Simulation summary

grumiplucite (HgBi2S4) in C2/m | LMBJ | calculated min. direct gap 2.078 eV; vs experiment: band gap = 1.41 eV (powder, diffuse reflectance)
orthorhombic SiS2, -0.75% uniaxial strain along [010] | r2SCAN+D3(BJ) | calculated min. direct gap 3.490 eV
RbO2Cl in Cmcm, on the lattice of KO2Cl | hybrid DFT (HSE06) | calculated min. direct gap 4.706 eV
orthorhombic CsPbBr3 in Pnma, +0.8% uniaxial strain along [010] | DD-r2SCANH | calculated min. direct gap 4.883 eV
In3Ga3Al2As8 in R3m | HISS+SOC | calculated min. direct gap 0.997 eV
CdHgZn2Se4 in P3m1, at 6 GPa | DD-r2SCANH | calculated min. direct gap 1.544 eV
hexagonal MoTe2, +1% uniaxial strain along [11-20] | RS-DDH | calculated min. direct gap 1.249 eV; vs experiment: MoTe2 (P63/mmc): smallest direct gap = 1.06 eV (roughly, as the A exciton's energy, at an unstated temperature, by spectroscopic ellipsometry, on exfoliated multilayer flakes)
hexagonal La2O3 in P-3m1, +3% uniaxial strain along [11-20] | DD-RSH-CAM | calculated min. direct gap 6.615 eV; vs experiment: La2O3 (C-form, Ia-3): optical gap = 5.6 eV (film, onset of strong absorption, UV absorption edge)